| Compound | Space group | System | expt. | Functional | Remark | Result |
|---|---|---|---|---|---|---|
| V2Mn3Al | #65 | uniaxial strain ∥ [100]: +0.8% | - | r2SCAN | doubtful; without LO-TO splitting | highest Γ-point phonon frequency 354 cm^-1 |
| Cu2GaAl2 | #164 | - | - | PBEsol | - | lowest q = 0 optical phonon frequency ν_opt (minus sign if imaginary) 112.6 cm^-1; phonon-limited in-plane resistivity ρab at 300 K 7.813 micro-ohm cm; c-axis ρe-ph at 300 K 12.61 micro-ohm cm; EPC constant λ 0.356; electron mean free path at 300 K 13.27 nm |
| BaSb | P-6m2 | - | - | PET-OMAD-S (machine-learned potential) | - | bulk modulus B 29 GPa |
| ScZnAlO4 | #160 | uniaxial strain ∥ [0001]: -1.2% | - | PBE0 | - | calculated E_gap 5.9 eV |
| Cd2OS | #156 | external pressure of 1.5 GPa | - | r2SCAN+D3(BJ)+SOC | - | mean atomic volume 20 Å^3/atom |
| ordered Hg0.75Zn0.25S0.25Te0.75 | #160 | - | - | SevenNet-0 (machine-learned potential) | - | E_form -0.2 eV per atom |
| Co3CuAl2 | #99 | (001)-plane biaxial strain: -3% | - | PBEsol+SOC | - | density of electronic states g(E) within roughly 0.2 eV on either side of the Fermi level 0.765 states/eV per atom; highest spin magnetic moment among all atomic sites 1.307 μB; maximum absolute site-resolved orbital moment m_orb 0.048 μB |
| ordered Hf0.5Zr0.5TaGe | #107 | - | - | MACE-MPA-0 (machine-learned potential) | - | lowest q = 0 optical phonon frequency ν_opt (minus sign if imaginary) 84.91 cm^-1 |
| MgPb2SnS4 | P2/m | -1.2% uniaxial strain along [100] | - | PBEsol | - | lowest q = 0 optical phonon frequency ν_opt (minus sign if imaginary) 42.96 cm^-1 |
| Mg3BN3 | P4/mmm | at 12 GPa | - | r2SCAN | - | volumetric strain -7.741 % |
| WO3 | #60 | external pressure of 6 GPa | WO3 (P21/c) at ambient pressure: smallest direct gap = 3.5 eV (direct optical gap, photoelectrochemical) | M08-SO | - | calculated direct gap Eg,dir 6.011 eV |
| LaCuPdAu | #47 | - | - | PBEsol | - | density of electronic states g(E) within roughly 0.2 eV on either side of the Fermi level 0.616 states/eV per atom; average electron speed at the Fermi level 4.101 10⁵ m/s; isotropically averaged Drude plasma energy 4.799 eV; ⟨ρλ⟩ (orientational average) 13.23 10⁻¹⁶ Ω m² |
| KLiCu2Br4 | I222 | +0.5% uniaxial strain along [010] | - | EV93 | - | calculated E_gap 2.4 eV |
| Pd2AuAl3 | #123 | lattice parameters set to Pd2NiAl3 values | - | r2SCAN | - | room-temperature resistivity 6 micro-ohm cm |
| ordered Hg0.6Zn0.4Te | #44 | - | - | PET-MAD-S 1.6 (machine-learned potential) | - | lowest q = 0 optical phonon frequency ν_opt (minus sign if imaginary) 22.85 cm^-1; average lattice thermal conductivity at 300 K 1.172 W/(m·K); κl,avg (300 K, no isotope scattering) 1.179 W/(m·K) |
| ordered Ga0.25Al0.75As0.75Sb0.25 | #8 | - | - | HSE06 | without LO-TO splitting | highest Γ-point phonon frequency 363 cm^-1 |
| VCrPt4 | Pmmm | - | - | LDA | - | calculated E_gap 0.0 eV |
| ordered Ga2Te2.5Se0.5 | #8 | - | - | rVV10 | - | mean atomic volume 31 Å^3/atom |
| VPdSi | P63mc | on the lattice of VCoSi | - | PBEsol | - | density of electronic states g(E) within roughly 0.2 eV on either side of the Fermi level 0.935 states/eV per atom |
| NbGeAs | #107 | - | - | LDA | - | density of electronic states g(E) within roughly 0.2 eV on either side of the Fermi level 0.456 states/eV per atom; average electron speed at the Fermi level 6.069 10⁵ m/s |
| ZnS | P3m1 | +1% biaxial strain in the (11-20) plane | unstrained ZnS (P63mc): volume = 19.81 Å³/atom (diffraction) | r2SCAN | - | mean atomic volume 20 Å^3/atom |
| SnPtS2Te2 | #10 | uniaxial strain ∥ [100]: -3.6% | - | r2SCAN+D3(BJ) | - | elastic strain energy 2.252 meV atom⁻¹; applied uniaxial stress (σ > 0 for tension) -0.745 GPa |
| WNi2 | #71 | - | - | r2SCAN | - | lattice parameter along the a axis 2.632 Å; unit cell dimension b 3.606 Å; c 7.653 Å; theoretical density 13.77 g/cm^3; mean NN distance 2.531 Å; shortest bond length from Ni to its first coordination sphere 2.531 Å |
| V2MoRu | #225 | - | - | PBEsol | without LO-TO splitting | highest Γ-point phonon frequency 250 cm^-1 |
| ordered Sn0.125Ge0.125Si0.75 | #6 | - | - | LDA | - | lowest q = 0 optical phonon frequency ν_opt (minus sign if imaginary) 52.24 cm^-1 |
| ordered InGaTe0.5S2.5 | #8 | - | - | BEEF-vdW | - | mean atomic volume 26 Å^3/atom |
| Zr2Cd | #139 | - | - | PBEsol | - | density of electronic states g(E) within roughly 0.2 eV on either side of the Fermi level 0.821 states/eV per atom; average electron speed at the Fermi level 3.514 10⁵ m/s; isotropically averaged Drude plasma energy 4.306 eV; free-carrier plasma energy in the ab plane 4.337 eV; c-axis Drude plasma frequency 4.244 eV; ⟨ρλ⟩ (orientational average) 13.03 10⁻¹⁶ Ω m² |
| ordered HfTe0.25Se0.75 | #107 | - | - | r2SCAN | doubtful: it includes the strain energy of another functional's geometry | E_form -1.1 eV per atom |
| In2ZrBr6 | P-3m1 | - | - | LDA | - | effective mass of electrons 0.66 mₑ |
| cubic CaHfF6 | - | - | a = 8.462 Å (ordered ReO3 type, cubic, 298 K) | HSE06 | - | theoretical density 3.580 g/cm^3; mean NN distance 2.026 Å; lattice parameter along the a axis 8.513 Å |
| Ni6In5Sn | #155 | +2.25% [0001]/[1-100] shear strain | - | PBEsol | - | lowest q = 0 optical phonon frequency ν_opt (minus sign if imaginary) 64.26 cm^-1 |
| 1T-HfS2 | P-3m1 | - | band gap = 1.9 eV | r2SCANh | - | calculated E_gap 1.9 eV |